First-principles data

Formula & Symmetry & Case & experiment & Method & Theoretical minimum direct band gap [eV] \\
\hline
Bi$_2$OS$_2$ & P4/nmm & atomically thin sheet, 2-layer-thick film & Bi2OS2 (P4/nmm): optical gap 0.99 eV (from a Tauc plot that assumes a direct transition, at an unstated temperature, by diffuse reflectance, on a powder) & r2SCAN+D3(BJ) & 0.924 \\